formula, symmetry, method, remark, result, lab value
intermetallic CoNiCu, I4mm, PET-OMat-S (machine-learned potential), -, stiffness matrix element C44 111.5 GPa; νH 0.307; polycrystalline longitudinal sound velocity 5.554 km s⁻¹; transverse sound velocity vt of the polycrystalline aggregate 2.928 km s⁻¹; elastic Debye temperature θD 436.4 K, -
lutetium scandium telluride Lu₃Sc₅Te, P-62m, SevenNet-0 (machine-learned potential), -, stiffness matrix element C44 10.91 GPa; maximum zone-centre vibrational frequency of the computational cell 189.6 cm-1; mixing enthalpy with respect to P-62m Lu₈Te and P-62m Sc₈Te -15.02 meV per atom; νH 0.396; polycrystalline longitudinal sound velocity 3.507 km s⁻¹; transverse sound velocity vt of the polycrystalline aggregate 1.454 km s⁻¹, -
intermetallic RuCo₃Ni₂, P3m1, PET-OMat-S (machine-learned potential), -, stiffness matrix element C44 82.91 GPa, -
TiHfNiFeO₆, R3, CHGNet 0.3.0 (machine-learned potential), -, stiffness matrix element C44 35.76 GPa; maximum zone-centre vibrational frequency of the computational cell 590.4 cm-1; mixing enthalpy with respect to R3 FeNiTi₂O₆ and R3 FeNiHf₂O₆ 0.683 meV per atom; νH 0.357; polycrystalline longitudinal sound velocity 5.342 km s⁻¹; transverse sound velocity vt of the polycrystalline aggregate 2.520 km s⁻¹, -
Hf2RuNi, P4/mmm, PET-OMat-S (machine-learned potential), -, stiffness matrix element C44 58.58 GPa; νH 0.344; polycrystalline longitudinal sound velocity 4.341 km s⁻¹; transverse sound velocity vt of the polycrystalline aggregate 2.115 km s⁻¹; elastic Debye temperature θD 277.6 K, -
GaAlNP, P3m1, PBEsol, doubtful, stiffness matrix element C44 52.66 GPa; νH 0.315; empirically estimated Vickers hardness 7.565 GPa; polycrystalline longitudinal sound velocity 6.880 km s⁻¹; transverse sound velocity vt of the polycrystalline aggregate 3.578 km s⁻¹; elastic Debye temperature θD 483.1 K, -
intermetallic MnFe₃, R-3m, PET-OMat-S (machine-learned potential), -, stiffness matrix element C44 69.60 GPa; νH -0.218; polycrystalline longitudinal sound velocity 3.819 km s⁻¹; transverse sound velocity vt of the polycrystalline aggregate 2.933 km s⁻¹; elastic Debye temperature θD 424.1 K, -
Pt₂SSeTe₂, P3m1, PET-OMat-S (machine-learned potential), -, stiffness matrix element C44 28.43 GPa, -
Al₃Ga₄BN₄As₄, P3m1, PET-OMat-S (machine-learned potential), -, stiffness matrix element C44 49.10 GPa; maximum zone-centre vibrational frequency of the computational cell 812.0 cm-1; mixing enthalpy with respect to P3m1 GaAlNAs and P3m1 GaBNAs 29.02 meV per atom, -
BiInPCl, R3m, SevenNet-l3i5+D3(BJ) (machine-learned potential), -, stiffness matrix element C44 14.02 GPa; νH 0.384, -
intermetallic Mn₂ZnAl, P4/mmm, PET-OMat-S (machine-learned potential), -, stiffness matrix element C44 106.4 GPa, -
In₄Ga₄As₄Bi₃Sb, R3m, PET-OMat-S (machine-learned potential), -, stiffness matrix element C44 20.27 GPa; maximum zone-centre vibrational frequency of the computational cell 224.4 cm-1; mixing enthalpy with respect to R3m InGaAsBi and R3m InGaAsSb 1.066 meV per atom; νH 0.261; polycrystalline longitudinal sound velocity 3.489 km s⁻¹; transverse sound velocity vt of the polycrystalline aggregate 1.984 km s⁻¹, -
Ba2Pt3O8, R-3m, SevenNet-0 (machine-learned potential), -, stiffness matrix element C44 14.85 GPa; maximum zone-centre vibrational frequency of the computational cell 560.5 cm-1; νH 0.400; polycrystalline longitudinal sound velocity 3.888 km s⁻¹; transverse sound velocity vt of the polycrystalline aggregate 1.588 km s⁻¹; elastic Debye temperature θD 212.2 K, -
Al₂PSb, P3m1, PET-MAD-S 1.6 (machine-learned potential), -, stiffness matrix element C44 28.45 GPa, -
In₂PSb, P3m1, PET-MAD-S 1.6 (machine-learned potential), -, stiffness matrix element C44 19.15 GPa; νH 0.303; empirically estimated Vickers hardness 3.523 GPa; polycrystalline longitudinal sound velocity 3.960 km s⁻¹; transverse sound velocity vt of the polycrystalline aggregate 2.104 km s⁻¹; elastic Debye temperature θD 225.0 K, -
CaAgAs, P-62m, SevenNet-0 (machine-learned potential), -, stiffness matrix element C44 22.26 GPa; νH 0.327; polycrystalline longitudinal sound velocity 3.818 km s⁻¹; transverse sound velocity vt of the polycrystalline aggregate 1.938 km s⁻¹; elastic Debye temperature θD 230.9 K, "Debye temperature 278 K (single crystal, calorimetric, low-temperature Cp/T fit with T^3 and T^5 terms)"
YSiGeTaO₈, I-4, SevenNet-0 (machine-learned potential), -, stiffness matrix element C44 38.86 GPa; maximum zone-centre vibrational frequency of the computational cell 812.9 cm-1; mixing enthalpy with respect to I-4 YGe₂TaO₈ and I-4 YSi₂TaO₈ -2.146 meV per atom; νH 0.357; polycrystalline longitudinal sound velocity 6.323 km s⁻¹; transverse sound velocity vt of the polycrystalline aggregate 2.984 km s⁻¹, -
gallium aluminum antimonide GaAl₄Sb₅, R3m, MACE-MPA-0 (machine-learned potential), -, stiffness matrix element C44 22.21 GPa; νH 0.293; empirically estimated Vickers hardness 3.821 GPa; polycrystalline longitudinal sound velocity 4.451 km s⁻¹; transverse sound velocity vt of the polycrystalline aggregate 2.406 km s⁻¹; elastic Debye temperature θD 257.7 K, -
Sn₃Mg₄SiN₈, P3m1, MACE-MPA-0 (machine-learned potential), -, stiffness matrix element C44 59.08 GPa; maximum zone-centre vibrational frequency of the computational cell 876.2 cm-1; mixing enthalpy with respect to P3m1 MgSiN₂ and P3m1 MgSnN₂ -22.07 meV per atom; νH 0.301; polycrystalline longitudinal sound velocity 6.680 km s⁻¹; transverse sound velocity vt of the polycrystalline aggregate 3.565 km s⁻¹, -
scandium indium oxide ScIn₃O₆, R3, SevenNet-0 (machine-learned potential), -, stiffness matrix element C44 56.28 GPa; νH 0.338; polycrystalline longitudinal sound velocity 6.096 km s⁻¹; transverse sound velocity vt of the polycrystalline aggregate 3.014 km s⁻¹; elastic Debye temperature θD 428.7 K, -
Sn₅C₄Ge, I-4, PET-OMat-S+D3(BJ) (machine-learned potential), -, stiffness matrix element C44 89.01 GPa; maximum zone-centre vibrational frequency of the computational cell 590.1 cm-1, -
Ti2CO, R-3m, MACE-MPA-0 (machine-learned potential), -, stiffness matrix element C44 100.7 GPa; νH 0.266; polycrystalline longitudinal sound velocity 8.533 km s⁻¹; transverse sound velocity vt of the polycrystalline aggregate 4.815 km s⁻¹; elastic Debye temperature θD 737.3 K, -
wurtzite AlP, P63mc, PBE, -, stiffness matrix element C44 37.40 GPa, -
intermetallic TiMo₂WFe₈, P3m1, EAM (force field), -, stiffness matrix element C44 77.32 GPa; maximum zone-centre vibrational frequency of the computational cell 426.3 cm-1; mixing enthalpy with respect to P3m1 TiMo₃Fe₈ and P3m1 TiW₃Fe₈ 12.72 meV per atom, -